monoclinic YAgSSe [P2$_{1}$, No. 4], 8 GPa by MACE-MPA-0 (machine-learned potential) → volume 20.9 Å³/atom
tetragonal Hf$_{3}$ScSb$_{2}$ [P$\bar{4}$m2, No. 115] by GAM → volume 21.5 Å³/atom
orthorhombic Pt$_{6}$GeSi$_{2}$ [Fmmm, No. 69] by DFT (PBEsol) → volume 15.7 Å³/atom
Cr8Co [I4/mmm], +4.5% biaxial strain in the (001) plane by DFT (PBEsol) → volume 11.7 Å³/atom
CuFeBr2I2 [C2] by HSE06 hybrid DFT → volume 36.7 Å³/atom
C14H10N2 [P21/c], at 1 GPa by r²SCAN+D3(BJ) → volume 8.4 Å³/atom; vs measured: C14H10N2 (P21/c) at ambient pressure: volume 9.51 Å³/atom (296 K, diffraction)
monoclinic Zn$_{4}$SiGe$_{3}$As$_{8}$ [C2, No. 5] by DFT (PBEsol) → volume 22.3 Å³/atom
Mo3S2Te4 [P3m1], at 1.5 GPa by HSE06+D3(BJ) → volume 20.7 Å³/atom
tetragonal ZrTe [I4$_{1}$md, No. 109] by PET-OMat-S (machine-learned potential) → volume 24.3 Å³/atom; vs measured: ZrTe (P-6m2): volume 23.63 Å³/atom (diffraction)
cubic Li$_{2}$CdTl [F$\bar{4}$3m, No. 216] by DFT (PBEsol) → volume 19.1 Å³/atom
rhombohedral YZrTiNi$_{9}$ [R3m, No. 160] by SevenNet-0 (machine-learned potential) → volume 13.4 Å³/atom
monoclinic VMoS$_{4}$ [C2/m, No. 12] by rVV10 → volume 17.9 Å³/atom
rhombohedral In$_{3}$AlNAs$_{3}$ [R3m, No. 160] by MACE-MPA-0 (machine-learned potential) → volume 24.4 Å³/atom
C15 TaCo$_{2}$ by DFT (PBEsol) → volume 12.2 Å³/atom; vs measured: volume 12.59 Å³/atom (diffraction)
Ca4Ni4Si3Ge [R3], +3% biaxial strain in the (0001) plane by HSE06 hybrid DFT → volume 19.9 Å³/atom
CrCu3 [I4/mmm] by DFT (PBEsol) → volume 12.0 Å³/atom